Pt3Mg3SnSb (Pmm2) | DFT-PBE | electronic density of states near the Fermi level (within about 0.2 eV) 0.335 states/eV per atom
Ti2CdP2 (P4mm), at 10 GPa | PET-MAD-S 1.6 (machine-learned potential) | volume 18 Å^3/atom
MoSSe, ultrathin sheet, +1.5% in-plane uniaxial strain perpendicular to the shortest lattice vector, other dimensions fixed | GFN1-xTB (tight binding) | harmonic average of the effective mass of holes over crystal directions 1.361 m₀ | E_strained − E_unstrained 1.759 meV/atom | uniaxial stress (tension positive) 1.154 N/m
Hf2Zr2SnS10 (P-3m1), +1.5% biaxial strain in the (0001) plane, other dimensions held | PBE+D3(BJ) | mean distance to the closest neighbouring atom 2.567 angstrom | shortest Hf–neighbor distance in the first coordination shell 2.559 angstrom | maximum distance from Hf to its first-shell neighbors 2.559 angstrom
SrLaGaO4 (I4mm), -0.5% biaxial strain in the (100) plane | PET-MAD-S 1.6 (machine-learned potential) | volume 13 Å^3/atom
Fe5Pt3Ni2 (P4/mmm), -4.5% equibiaxial strain in (100), other strain components zero | revPBE | magnetic moment per atom 1.6 μB per atom
platinum disulfide, ultrathin sheet, using the PtSe2 cell parameters | DFT-HSE06 | ionization potential 6.8 eV
Sn2GeSi (R3m) | SevenNet-l3i5 (machine-learned potential) | VRH shear modulus G 18.31 GPa | Young's modulus (Voigt–Reuss–Hill average) 49.53 GPa | elastic constant C11 73.28 GPa | elastic constant C12 39.57 GPa | elastic constant C13 46.56 GPa | elastic constant C33 101.2 GPa
FePd6Au (P4/mmm), under biaxial strain of +1% in the (110) plane | MACE-MPA-0 (machine-learned potential) | E_strained − E_unstrained 2.571 meV/atom | average in-plane stress (tensile positive) 2.647 GPa
SrPbMn4O6 (Cmmm) | DFT-PBE | cell length a 4.024 angstrom | unit-cell edge length b 11.50 angstrom | unit-cell edge length c 7.715 angstrom | mass per unit volume 5.681 g/cc | mean distance to the closest neighbouring atom 2.046 angstrom
Ni2GeSi (P21), -1% biaxial strain in the (001) plane | PET-OMat-S (machine-learned potential) | E_strained − E_unstrained 0.789 meV/atom | average in-plane stress (tensile positive) -0.945 GPa
ordered Cd0.75Zn0.25S (P-43m), P = 4.5 GPa | DFT (LDA) | cell length a 5.551 angstrom | mass per unit volume 5.154 g/cc | mean distance to the closest neighbouring atom 2.338 angstrom | shortest S–neighbor distance in the first coordination shell 2.271 angstrom | maximum distance from S to its first-shell neighbors 2.451 angstrom | relative change in volume ΔV/V0 -5.337 %
ordered VMoGe1.5Si2.5 (Amm2) | optB88-vdW | volume 14 Å^3/atom
MnFe2Si (Fm-3m), +1% uniaxial deformation along [111] | DFT-PBE | calculated band gap Eg 0.0 eV
omega-phase niobium | DFT-PBE | volume 18 Å^3/atom [measured: Nb (Im-3m): volume 18.07 Å³/atom (diffraction)]
FeSi-type ruthenium monosilicide, +3.6% equibiaxial strain in (001), other strain components zero | DFT-PBEsol | E_strained − E_unstrained 46.20 meV/atom | average in-plane stress (tensile positive) 14.52 GPa
MoSe2, sheet, +0.75% biaxial strain in its plane | DFT (LDA) | ionization potential 5.7 eV
ordered W0.25Mo0.75N (P-6m2), -3% uniaxial deformation along [0001] | DFT-PBEsol | ⟨ε⊥⟩ 0.827 %
ruthenium tetroxide (C2/c), P = 4 GPa | PET-OMat-S+D3(BJ) (machine-learned potential) | volume 13 Å^3/atom
Cu3TaTe3Se (R3m), under biaxial strain of -2.4% in the (10-10) plane | DFT-PBEsol | calculated band gap Eg 0.9 eV
Ge2HfSiN4O2 (P1) | DFT-PBE | calculated band gap Eg 2.9 eV
L1₂-ordered Pt3Ag, under biaxial strain of +1% in the (110) plane | DFT-PBEsol (remark: without LO-TO splitting) | highest optical phonon frequency at Γ 205 cm^-1
HfSSe, sheet | DFT-PBE | mean distance to the closest neighbouring atom 2.601 angstrom | thickness excluding van der Waals radii 3.021 angstrom | cell length a 3.711 angstrom | mean bond length between the Hf site and its 6 nearest neighbours 2.623 angstrom
Pb3SeO6 (P21/m), using the Pb3SO6 cell parameters | rev-vdW-DF2 (remark: doubtful) | mean bond length between the Se site and its 4 nearest neighbours 1.680 angstrom